Mg₂WN₃ (space group No. 15); r²SCAN; luminous transmittance in daylight (10 nm film): 83 %; Q_LSP (−ε′/ε″) at 633 nm: 0.00; R at 633 nm: 29 %; polarization-dependent reflectance difference (633 nm): 36 points; average interband ε_2 from 800 to 2500 nm: 8.5; ⟨σ_abs⟩/V over the 700–1350 nm band for a small sphere in H₂O: 7.3 μm² per μm³
CaWN3 (space group C2/m); r²SCAN, without spin-orbit coupling, over all directions; CBM effective mass: 1.17 m_0
Li₂HgSnTe₄ (space group No. 121); r²SCAN+rVV10; phonon thermal conductivity κ_ph in the direction where it is highest, from the Boltzmann equation with r2SCAN at 300 K: 1.63 W/mK
MoNi₃(021) (space group No. 59), no spin; r²SCAN; WF: 4.89 eV
boron carbide (space group No. 8); Boltzmann equation in r²SCAN; ratio of coherence conductivity κ_c to total lattice thermal conductivity κ_L at 300 K (BTE with the r2SCAN functional): 0.21 %; ratio of largest to smallest principal lattice thermal conductivity at 300 K from the phonon Boltzmann equation at the r²SCAN level: 1.16; smallest principal value of the lattice thermal conductivity tensor at 300 K from the Boltzmann transport equation with r²SCAN: 144.21 W/mK; ⟨Γ/ω⟩ (phonon BTE, r2SCAN, 300 K): 0.18 %; isotropic average of the lattice thermal conductivity at 300 K at the r2SCAN level: 154.9 W/mK; vs expt.: B4C (rhombohedral, R-3m): thermal conductivity 29 W/(m K) (293 K)
Sr3MoN4 (space group Pbca); HSE; calculated E_g (direct): 3.28 eV; volumetric mass density: 4.68 g/cm^3; energy relative to the most stable decomposition products: -62 meV atom⁻¹
diplatinum silicide (space group No. 189); r²SCAN; bulk modulus B_0: 218 GPa
Sr₂CuZn₂P₃ (space group No. 194); r²SCAN; high-frequency dielectric constant ε_∞ (r2SCAN): 9.94
La₅SiTe₄ (space group No. 87); the Boltzmann equation for a metal (r²SCAN, scaled by Ziman's formula, with PBEsol's spin-orbit correction); electrical resistivity due to phonon scattering at 77 K in the Ziman approximation, using r2SCAN with any correction for spin-orbit interaction: 5.69 μΩ·cm
Ti₂ZnIn(111) (space group No. 123); r²SCAN; specific surface energy: 1.50 J/m^2
chalcopyrite MgSnAs₂; r²SCANh; total (electronic + ionic) dielectric constant: 11.4
Nd₃Rh₃Si(011) (space group No. 63); r²SCAN; WF: 2.72 eV
ScGaO₃ (space group No. 33); r²SCAN+rVV10; net spin moment: 0.00 μB per atom
CuSCN (space group P63mc); HSE; calculated band-gap energy: 3.50 eV; vs expt.: band gap 3.6 eV
LaAu₃Si₂ (space group No. 12); r²SCAN; net spin moment: 0.00 μB per atom
Zn2SiS4 (space group I-42m); DD-RSH-CAM with spin-orbit coupling; calculated difference between the lowest direct and fundamental band gaps (E_dir − E_g) in DD-RSH-CAM: 0.26 eV